monoclinic BCa3N4Sc (#12)
functional: r²SCAN
atomic volume: 13.9 Å3/atom

trigonal B2BiLuO6 (#149)
functional: r²SCAN
atomic volume: 12.2 Å3/atom

hexagonal Ir3V (#194)
functional: PBE
atomic volume: 14.1 Å3/atom
experimental value: Ir3V (Pm-3m): volume 13.85 Å³/atom (diffraction)

LiBC3 (Cmmm)
functional: r²SCAN
atomic volume: 8.6 Å3/atom